Calculated properties

## PbZnS₂ in No. 8
r²SCAN results
theoretical band gap: 1.35 eV

## cubic gallium nitride, (110) surface, 11.1 Å film
HSE06@PBE results
E_vac − E_CBM: 3.85 eV
experimental value: GaN (wurtzite, P63mc): electron affinity = 4.1 eV (298 K)

## Ge₄H, 2D sheet, with Br for the outermost H
GGA-PBEsol results
remark: doubtful: the gap is so narrow that the bands may be crossed or inverted
theoretical smallest direct gap: 0.079 eV

## CsCl-type ruthenium aluminide, (110) surface, 12.6 Å film
GGA-PBEsol results
E_surf: 2.57 J/m²

## AlGaMgO₄ in No. 160, (112̄0) surface, 7.9 Å film
HSEsol results
theoretical band gap: 3.92 eV

## SnSiO₄ in No. 65, (010) surface, 6.4 Å film
GGA-PBEsol results
E_surf: 1.07 J/m²

## Ru₂CoSn in No. 225
GGA-PBEsol results
unit-cell parameter a: 6.114 Å

## 2H-SiGe, (112̄0) surface, 5.9 Å film, hydrogen-capped
GGA-PBEsol results
valence band maximum below the vacuum level: 5.08 eV

## CsY, (101̄0)-oriented film, about 8 Å thick, with Rb for the outermost Cs
r²SCAN results
theoretical band gap: 0.00 eV

## BiSbSeTe₂ in No. 12, 2D sheet, 2 layers
HSE results
valence band maximum below the vacuum level: 5.20 eV

## TiMoC₂ in No. 166, Ti_Mo⁰ defect, 28-atom cell, from the pure elements
RPBE results
remark: doubtful: it includes the strain energy of another functional's geometry
formation energy: -1.83 eV

## MnP-type nickel monosilicide in No. 62
MACE-MPA-0 (machine-learned potential) results
volume: 12.1 Å³/atom
experimental value: volume = 12.10 Å³/atom (diffraction)

## tetragonal tin monoxide, Va_O⁰ defect, 32-atom cell, O-rich
GGA-PBEsol results
remark: doubtful: it includes the strain energy of another functional's geometry
formation energy: 3.80 eV

## 2H-tin disulfide, 2D sheet, 1 layer
r²SCAN results
valence band maximum below the vacuum level: 7.08 eV
experimental value: SnS2 (P-3m1): ionisation energy = 6.44 eV (single crystal, 300 K, slight surface contamination, possible band bending, XPS)

## YSc2N3 in C2/m, neutral Sc interstitial, 24-atom cell
GGA-PBE results
displacement d_max of the most displaced host atom: 0.416 Å

## HZO (HfZrO₄) in No. 59, (100) surface, 5.4 Å film
GGA-PBE results
average distance from each atom to its closest neighbor: 2.069 Å
film thickness (nucleus to nucleus): 3.931 Å
minimum interatomic distance: 2.043 Å